Computed values

Formula, Symmetry, System, Method, Remark, Result, experimental value
Zn2Pt9Hf, "P4/mmm, tetragonal", "Ni atom occupying a Pt lattice site (Ni(Pt)) (site 3 of 4), 1-in-18 replacement", HSEsol, -, mean density of states in a window of roughly ±0.4 eV centred on EF 0.542 states/eV per atom, -
quadruple perovskite Mn4Cu3CaO12, -, "neutral Ca antisite on the Cu site (Ca(Cu)), supercell of 40 atoms", r²SCAN+rVV10, "doubtful: the cells may be in different spin or electronic states, so their differences needn't come from the stated change", calculated max. energy gap near EF 0.229 eV; calculated gap between the highest occupied and lowest unoccupied levels 0.229 eV, -
InAl3PAs3, Pm, -, r²SCAN+rVV10, -, calculated max. energy gap near EF 1.675 eV; calculated gap between the highest occupied and lowest unoccupied levels 1.675 eV, -
PdRbCsSe2, "Imm2, orthorhombic", -, PET-OMAD-S (machine-learned potential), -, E_form -0.89 eV per atom, -
Sn2SiGeO8, "C2, monoclinic", -, MACE-MPA-0 (machine-learned potential), -, Voigt–Reuss–Hill shear modulus 18.40 GPa; E_VRH 40.68 GPa; largest normal-mode wavenumber at the simulation cell's Brillouin-zone center 943.1 cm-1; polycrystalline Poisson's ratio ν (Hill average) 0.105; longitudinal acoustic velocity (polycrystalline average) 3.430 km/s; shear sound speed (polycrystalline) 2.278 km/s, -
CuMoO4-III, P-1, -, r²SCAN, not the ground state, lattice constant a 4.746 Å; unit-cell parameter b 4.858 Å; unit-cell edge length c 5.874 Å, "a = 4.737, b = 4.872, c = 5.864 Å (crystal structure determination, on the paper's own axes)"
tetragonal perovskite potassium niobate, -, "Na atom occupying a K lattice site (Na(K)), 1-in-8 replacement", LDA, doubtful: it includes the strain energy of another functional's geometry, ΔE_sub 0.53 eV, -
Ga4N3P, "I-42m, tetragonal", "neutral P antisite on the N site (P(N)) (site 2 of 2), supercell of 32 atoms", HSE06, -, calculated max. energy gap near EF 0.543 eV; calculated gap between the highest occupied and lowest unoccupied levels 0.543 eV, -
InAgAuCa, "F-43m, cubic", -, PET-OMAD-S (machine-learned potential), -, Voigt–Reuss–Hill shear modulus 21.05 GPa; E_VRH 57.31 GPa; stiffness matrix element C11 84.20 GPa; stiffness matrix element C12 61.38 GPa; stiffness matrix element C44 31.68 GPa; polycrystalline Poisson's ratio ν (Hill average) 0.362, -
VCaB4, "P6/mmm, hexagonal", -, HSE06, -, calculated energy band gap 0.00 eV, -
HfZrMo, -, "(100) film, about 8 Å thick", GGA-PBEsol, -, calculated energy band gap 0.00 eV, -
Ga2Zn2LaCa2, "R-3m, rhombohedral", "(11-20)-oriented surface, 4.4 Å slab", r²SCAN+D3(BJ), -, calculated energy band gap 0.00 eV, -